DFT results

cubic SnIn (space group Pm-3m) by HSE06 → atomic volume 26.9 Å³ per atom
Al2PSb (space group R3m), +2.25% uniaxial strain along [0001] by PBEsol → atomic volume 24.9 Å³ per atom
tetragonal Ag3Y2Ba (space group P4/mmm) by PBEsol → atomic volume 25.5 Å³ per atom
3R-tungsten diselenide, under biaxial strain of -0.5% in the (0001) plane by r²SCAN+D3(BJ) → atomic volume 20.4 Å³ per atom [observed: unstrained WSe2 (P63/mmc): volume = 20.26 Å³/atom (diffraction)]
rhombohedral Zn3Hg4CdS8 (space group R3m) by r2SCAN → atomic volume 23.4 Å³ per atom
cubic Al2CoFe (space group Fm-3m) by BEEF-vdW → atomic volume 11.7 Å³ per atom
MgHgS2 (space group R3m), at 3 GPa by r2SCAN → atomic volume 23.2 Å³ per atom
PtAg3 (space group Pm-3m), at 4 GPa by LDA → atomic volume 15.3 Å³ per atom
tetragonal CuAg2Co (space group P4/mmm) by optPBE-vdW → atomic volume 14.9 Å³ per atom
NaPtPO4 (space group I4/mcm) by PBEsol → atomic volume 14.8 Å³ per atom
trigonal Al2GaP3 (space group P3m1), P = 1.5 GPa by GFN1-xTB (tight binding) → atomic volume 21.3 Å³ per atom
rhombohedral CeRb2CsCl6 (space group R3) by r2SCAN → atomic volume 39.8 Å³ per atom
trigonal SiC (silicon carbide) (space group P3m1), +1.5% [11-20] uniaxial strain by HISS → atomic volume 10.2 Å³ per atom [observed: unstrained SiC (R3m): volume = 10.35 Å³/atom (diffraction)]
cubic Li3Sb (lithium antimonide) (space group Fm-3m) by PET-OMAD-S (machine-learned potential) → atomic volume 17.0 Å³ per atom [observed: volume = 17.75 Å³/atom (diffraction)]
orthorhombic Pb2GeSn (space group Pmm2) by rev-vdW-DF2 → atomic volume 36.1 Å³ per atom
tetragonal PbZnTe2 (space group P-4m2) by SevenNet-l3i5+D3(BJ) (machine-learned potential) → atomic volume 36.3 Å³ per atom
tetragonal TiC (titanium monocarbide) (space group I4/mmm) by PBEsol → atomic volume 9.9 Å³ per atom [observed: TiC (Fm-3m): volume = 10.13 Å³/atom (diffraction)]
orthorhombic GaNi4Sc (space group Cmmm) by LDA → atomic volume 12.5 Å³ per atom
L12 Pd3Cr (space group Pm-3m) by WC (remark: not the ground state) → atomic volume 14.3 Å³ per atom
hexagonal LiAlS2 (lithium aluminum disulfide) (space group P63/mmc) by r2SCAN → atomic volume 19.5 Å³ per atom
orthorhombic AlTiHf2C4 (space group Pmmm) by vdW-DF-C09 → atomic volume 11.3 Å³ per atom
In3GaP4 (space group P3m1) by r²SCAN+D4+SOC → atomic volume 24.1 Å³ per atom
trigonal PbGe2Si5 (space group P3m1) by HSE06 → atomic volume 22.7 Å³ per atom
tetragonal Bi2Mn2Ba (space group I4/mmm) by HSE06 → atomic volume 30.7 Å³ per atom
orthorhombic Ir2CaBaGe6 (space group Amm2), P = 3 GPa by SG4 → atomic volume 19.3 Å³ per atom
tetragonal Al3Ga2Ta (space group P-4m2) by LDA → atomic volume 16.3 Å³ per atom
monoclinic Al4GaInN3P3 (space group Cm), +1.5% [100] uniaxial strain by SevenNet-l3i5 (machine-learned potential) → atomic volume 16.0 Å³ per atom
LaNbO4 (space group I41/a) by LDA → atomic volume 13.4 Å³ per atom [observed: LaNbO4 (C2/c): volume = 13.95 Å³/atom (diffraction)]
CdSiP2 (space group I-42d) by HSE06 → atomic volume 21.2 Å³ per atom
IrRhZnAl (space group F-43m), -1.6% biaxial strain in the (110) plane by r2SCAN → atomic volume 13.1 Å³ per atom
Cu3Au-type Cu3Pt, P = 3 GPa by HSE06 → atomic volume 12.6 Å³ per atom
tetragonal PtV (space group P4/mmm) by LDA → atomic volume 13.5 Å³ per atom [observed: volume = 14.08 Å³/atom (diffraction)]